First-principles data

formula & symmetry & case & functional & remark & result & experiment \\
\hline
ordered K0.5Rb1.5PdH2 & Amm2 & -1.6% uniaxial strain along [010] & r2SCAN & - & min. optical phonon freq. at Γ (imag. as negative) 38.94 cm^-1 & - \\
Zr3Mn2Pd & P4/mmm & - & BLYP & - & calculated band gap Eg 0.00 eV & - \\
Al2As2InN & I-4m2 & +1% biaxial strain in the (001) plane & r2SCAN & without LO-TO splitting & maximum zone-center phonon frequency (no LO-TO splitting) 454 cm^-1 & - \\
ordered HgS0.8Se0.2 & I-4 & - & r2SCAN & without LO-TO splitting & maximum zone-center phonon frequency (no LO-TO splitting) 271 cm^-1 & - \\
CoSc4 & I4/m & - & MACE-MPA-0 (machine-learned potential) & - & heat of formation -0.14 eV atom⁻¹ & - \\
ordered AlP0.8Sb0.2 & I-4 & - & PET-MAD-S 1.6 (machine-learned potential) & - & G_Hill 42.66 GPa; modulus of elasticity (Hill average) 106.6 GPa; c11 118.6 GPa; c12 41.97 GPa; c13 51.92 GPa; c33 109.3 GPa & - \\
Y3CuAl3Sn2 & P-62m & - & PBEsol & - & heat of formation -0.62 eV atom⁻¹ & - \\
C4Nb2SiTa & P3m1 & - & PBEsol & without LO-TO splitting & maximum zone-center phonon frequency (no LO-TO splitting) 698 cm^-1 & - \\
BaMg4SiSn2 & P4/mmm & - & HSE12 & without LO-TO splitting & maximum zone-center phonon frequency (no LO-TO splitting) 296 cm^-1 & - \\
ordered W0.75Mo0.25C & P-6m2 & - & PBEsol & - & average DOS within approximately ±0.2 eV of the Fermi level 0.164 states/eV per atom; G_Hill 288.1 GPa; modulus of elasticity (Hill average) 697.2 GPa; c11 718.5 GPa; c12 234.7 GPa; c13 187.8 GPa & - \\
AsKNa2 & R3m & - & PBEsol & - & Debye temperature (elastic) 214.3 K & - \\
Li2MgThTe4 & P2/m & - & HSE06 & doubtful & mh* (harmonic average over directions) 0.541 m0 & - \\
InSbSn & P3m1 & -0.75% uniaxial strain along [0001] & HSEsol+SOC & - & mean atomic volume 28.1 A^3/atom & - \\
ordered SnYCuAs1.5P0.5 & Cm & - & PBEsol & - & G_Hill 32.95 GPa; modulus of elasticity (Hill average) 85.89 GPa; Hill-averaged Poisson ratio 0.303; polycrystalline P-wave velocity 4.401 km/s; shear sound speed (polycrystalline) 2.337 km/s; Debye temperature (elastic) 277.6 K & - \\
Au3W & Pmmm & - & PET-OMAD-S (machine-learned potential) & - & min. optical phonon freq. at Γ (imag. as negative) 58.80 cm^-1 & - \\
Cu3Ta & Pm-3m & - & HSE06 & without LO-TO splitting & maximum zone-center phonon frequency (no LO-TO splitting) 147 cm^-1 & - \\
C2CuNa & P4/mmm & -2% biaxial strain in the (110) plane & vdW-DF-cx & - & mean atomic volume 16.6 A^3/atom & - \\
AlGa4InP4Sb2 & P1 & - & SOGGA & - & alloy formation enthalpy from the Cm parent compounds InGa2P2Sb and AlGa2P2Sb 1.685 meV/atom & - \\
Pt5W & R32 & - & PBEsol & without LO-TO splitting & maximum zone-center phonon frequency (no LO-TO splitting) 190 cm^-1 & - \\
AlZn3 & P-6m2 & - & HSE06 & - & calculated band gap Eg 0.00 eV & - \\
CN3Ta2Ti2 & Pm & on the lattice of Ta2W2CN3 & LDA & - & average DOS within approximately ±0.2 eV of the Fermi level 0.728 states/eV per atom; largest local magnetic moment (spin contribution) 0.000 Bohr magnetons & - \\
Al2GaN3 & P4/nmm & at 10 GPa & PET-OMAD-S (machine-learned potential) & - & isotropic average of the lattice thermal conductivity tensor at 300 K 29.21 W/mK; κL (⊥ c, 300 K) 31.95 W/mK; lattice thermal conductivity κL along c at 300 K 23.72 W/mK; Tr(κL)/3 at 300 K with zero isotopic mass variance 29.42 W/mK & - \\
MgLaAu2Zn2 & P-3m1 & - & SCAN+rVV10 & - & average DOS within approximately ±0.2 eV of the Fermi level 0.534 states/eV per atom & - \\
WNi4 & I4/m & +2.4% uniaxial strain along [110] & r2SCAN & - & mean atomic volume 11.4 A^3/atom & unstrained WNi4 (I4/m): volume 11.67 Å³/atom (diffraction) \\
SSeSi & C2/m & - & rVV10 & - & min. optical phonon freq. at Γ (imag. as negative) 63.11 cm^-1 & - \\
Ge2La2Sc & Immm & - & r2SCAN & - & e-ph coupling constant 0.302; mean free path le of conduction electrons at 300 K 4.458 nm & - \\
ScAgO & P4/nmm & - & r2SCAN & without LO-TO splitting & maximum zone-center phonon frequency (no LO-TO splitting) 592 cm^-1 & - \\
Cu3Au-type Pd3Sn & - & +3.6% biaxial strain in the (001) plane & vdW-DF2 & - & mean atomic volume 18.8 A^3/atom & unstrained Pd3Sn (Pm-3m): volume 15.61 Å³/atom (diffraction) \\
FeKO6Pb2 & R3 & - & PBEsol & not the ground state & mean atomic volume 14.2 A^3/atom & - \\
Al5N2As2Sb & R3m & on the lattice of Ga5N2As2Sb & optB86b-vdW & doubtful & average DOS within approximately ±0.2 eV of the Fermi level 0.075 states/eV per atom & - \\
Au3In & Pm-3m & - & PBEsol & without LO-TO splitting & maximum zone-center phonon frequency (no LO-TO splitting) 139 cm^-1 & - \\
Ga3IrRh2 & P4/mmm & - & MS1 & - & average DOS within approximately ±0.2 eV of the Fermi level 0.349 states/eV per atom & - \\